| compound | symmetry | system | functional | remark | result | measured |
|---|---|---|---|---|---|---|
| SnTiO2S | Pmm2 | - | DFT (LDA) | doubtful | lattice constant c 4.046 Å | - |
| LaNbSe$_4$ | P$\bar{4}$m2, #115 | external pressure of 3 GPa | PET-MAD-S 1.6 (machine-learned potential) | - | volume 24.9 Å³ per atom | - |
| Co$_2$PtNi | Cmmm, #65 | - | EAM (force field) | - | volume 11.8 Å³ per atom | - |
| polar orthorhombic ZrO$_2$ | - | - | r2SCAN+rVV10 | - | hole mass (harmonic mean over directions) 1.998 m_e | - |
| rock-salt VH | Fm-3m | - | DFT-PBE | without LO-TO splitting | highest zone-center phonon frequency 1003 cm⁻¹ | - |
| TeMoO$_6$ | P4/mmm, #123 | in the WMoO$_6$ lattice | DFT-PBEsol | doubtful | density of states within about 0.2 eV of the Fermi level 0.178 states/eV per atom | - |
| TaCo$_6$Ge$_6$ | P6/mmm, #191 | uniaxial strain ε = -1% along [1$\bar{1}$00] | DFT-PBE | - | lattice constant a 4.987 Å; lattice constant c 7.766 Å; density 9.573 g/cm³; mean distance to the nearest neighbour 2.451 Å; shortest distance from Ta to its first shell of neighbours 2.602 Å; longest distance from Ta to its first shell of neighbours 3.174 Å | - |
| HfZrMo$_2$N$_4$ | Cm, #8 | - | DFT-PBE | doubtful: it includes the strain energy of another functional's geometry | energy relative to the Pmm2 order with 46% unlike pairs -181.5 meV/atom | - |
| In$_2$GaP$_3$ | P3m1, #156 | uniaxial strain ε = -0.75% along [0001] | DFT-PBEsol | - | hole mass (harmonic mean over directions) 0.148 m_e; energy relative to the unstrained cell 0.506 meV/atom; uniaxial stress, positive in tension -0.915 GPa | - |
| NaLaS$_2$ | I4$_1$/amd, #141 | Fdd2 before geometry optimization | PBE+D3(BJ) | doubtful: it includes the strain energy of another functional's geometry | energy relative to the I41/amd structure 0.09 meV/atom | - |
| In$_2$AlSb$_3$ | P3m1, #156 | uniaxial strain ε = +2% along [11$\bar{2}$0] | DFT-PBEsol | - | calculated smallest direct gap 0.254 eV | - |
| Ge2Bi2Se5 | P-3m1 | - | rev-vdW-DF2 | - | calculated band gap 0.34 eV | - |
| TaNb$_2$N$_3$ | P$\bar{6}$m2, #187 | - | DFT-PBEsol | - | lattice constant a 2.931 Å; lattice constant c 8.587 Å; density 10.62 g/cm³; mean distance to the nearest neighbour 2.214 Å; shortest distance from Ta to its first shell of neighbours 2.213 Å; longest distance from Ta to its first shell of neighbours 2.213 Å | - |
| HfZrO$_4$ | P$\bar{4}$m2, #115 | uniaxial strain ε = -3% along [001] | DFT-PBEsol | - | volume 10.7 Å³ per atom | - |
| Sn$_2$Ge$_2$SSe$_3$ | Pm, #6 | - | r2SCAN+rVV10 | - | formation energy -0.34 eV per atom | - |
| GaAl$_2$N$_3$ | P$\bar{3}$m1, #164 | +2.4% equibiaxial strain in (0001) | HSE06@PBE | - | calculated band gap 2.87 eV | GaAl2N3 (alloy, P63mc): band gap 4.87 eV (film, optical transmittance and reflectance) |
| GeSi$_2$O$_6$ | C2, #5 | uniaxial strain ε = +2.4% along [001] | DFT-PBEsol | - | mean electron effective mass 0.52 electron masses | - |
| breathing pyrochlore CuInCr$_4$S$_8$ | - | - | DFT-PBE | - | density 4.116 g/cm³; mean distance to the nearest neighbour 2.396 Å; lattice constant a 10.12 Å; mean distance from the In site to its 4 nearest neighbours 2.462 Å | a = 10.06 Å (A-site ordered cubic spinel, 300 K, synchrotron powder XRD) |
| cubic HfO$_2$ | - | - | mBJ | - | calculated smallest direct gap 5.829 eV | HfO2 (phase not stated): smallest direct gap 5.9 eV |
| HfZr$_3$ | P6$_3$/mmc, #194 | +1.6% equibiaxial strain in (0001) | DFT-PBEsol | - | density of states within about 0.2 eV of the Fermi level 0.919 states/eV per atom; mean in-plane stress, positive in tension 2.682 GPa | - |
| CdCu5 | P6/mmm | - | DFT-PBEsol | - | elastic constant C33 224.7 GPa; elastic constant C44 44.42 GPa; Poisson's ratio (Hill average) 0.335; longitudinal speed of sound in a polycrystal 4.645 km/s; transverse speed of sound in a polycrystal 2.317 km/s; elastic Debye temperature 324.4 K | - |
| CoFe3B4 | Pm | - | revTPSS | - | net magnetic moment 0.45 μB per atom | - |
| Ga2Al2AsP3 | Fmm2 | - | DFT-PBEsol | - | calculated smallest direct gap 1.472 eV | - |
| SiPb | I$\bar{4}$m2, #119 | - | DFT-PBEsol | - | density of states within about 0.2 eV of the Fermi level 0.476 states/eV per atom; mean Fermi velocity 12.13 10⁵ m/s | - |